Calculated properties

1. Cd4SnS2Te3 (space group No. 107): r2SCAN V/N 26.2 Å³/atom
2. CuBa2Cl6 (space group No. 139): OFR2 V/N 24.2 Å³/atom
3. Ag4Pd2Ti (space group No. 12): PBEsol V/N 15.8 Å³/atom
4. sodium trichlorostannate (NaSnCl3) (space group No. 8): MACE-MPA-0 (machine-learned potential) V/N 31.3 Å³/atom
5. PdFeS2 (space group No. 187): PET-OMat-S (machine-learned potential) V/N 15.5 Å³/atom
6. Ti3Hf3GeSi2 (space group No. 189): HSE06 V/N 17.3 Å³/atom
7. InYSr2Te4 (space group No. 10): mBEEF V/N 36.0 Å³/atom
8. Co4WNb5 (space group No. 123), uniaxial strain ∥ [001]: +1.5%: HSE06 V/N 14.5 Å³/atom
9. C8H20Cl4Se2Sn (space group P21/c), at 0.5 GPa: rVV10 V/N 11.3 Å³/atom; vs lab value: C8H20Cl4Se2Sn (P21/c) at ambient pressure: volume 11.92 Å³/atom (120 K, diffraction)
10. cinnabar cadmium(II) telluride: LDA V/N 29.5 Å³/atom; vs lab value: CdTe (F-43m): volume 34.01 Å³/atom (diffraction)
11. Ni6MnCr (space group No. 123): PBEsol V/N 10.7 Å³/atom
12. BiLiO2 (space group No. 129): LDA V/N 13.3 Å³/atom; vs lab value: BiLiO2 (Ibam): volume 14.51 Å³/atom (diffraction)
13. Al4Ru5Nb (space group No. 123), under 3 GPa pressure: PBEsol V/N 13.5 Å³/atom
14. La6Co2Pd (space group P-31m): HSE06 V/N 33.6 Å³/atom
15. Ta4SnC2As (space group P-6m2), +1.6% biaxial strain in the (0001) plane: HSE06 V/N 15.1 Å³/atom
16. HCdOF (space group No. 31): HSE06 V/N 11.7 Å³/atom
17. CoNiPt2 (space group P-6m2): MACE-MPA-0 (machine-learned potential) V/N 13.7 Å³/atom
18. AgCu2Sb (space group No. 123): PBEsol V/N 15.7 Å³/atom
19. Pb3SeSI2 (space group No. 8): HSE06 V/N 37.0 Å³/atom
20. B2 CuPd: r2SCAN V/N 13.3 Å³/atom; vs lab value: volume 13.34 Å³/atom (diffraction)
21. HgAg2SiS2Se2 (space group No. 42): HSE06 V/N 24.3 Å³/atom
22. CoAlNb (space group No. 194): r2SCAN V/N 14.1 Å³/atom
23. geikielite (magnesium titanium trioxide), R-3 atomic arrangement with 25% mixed pairs: r2SCAN V/N 10.2 Å³/atom; vs lab value: MgTiO3 (R-3): volume 10.26 Å³/atom (diffraction)
24. Se2S (space group No. 4), biaxial ε∥ = -2.4%, (001) plane: HSE06+D3 V/N 28.4 Å³/atom